MACE-MPA-0 (machine-learned potential) gives RbCaSbI₆ (P312) a volume of 51.1 Å³ per atom. r²SCAN+rVV10+SOC gives ordered Cd₀.₇₅Hg₀.₂₅S₀.₅Te₀.₅ (P3m1) (under uniaxial strain of -1% in the [0001] direction) a volume of 29.5 Å³ per atom. r²SCAN+rVV10 gives dinickel silicide (P-62m) a volume of 10.6 Å³ per atom. In experiments on Ni2Si (P63/mmc), the volume is 10.51 Å³/atom (diffraction). PET-MAD-S 1.6 (machine-learned potential) gives Hf₂Nb₂CN₃ (Pmmm) a volume of 11.4 Å³ per atom.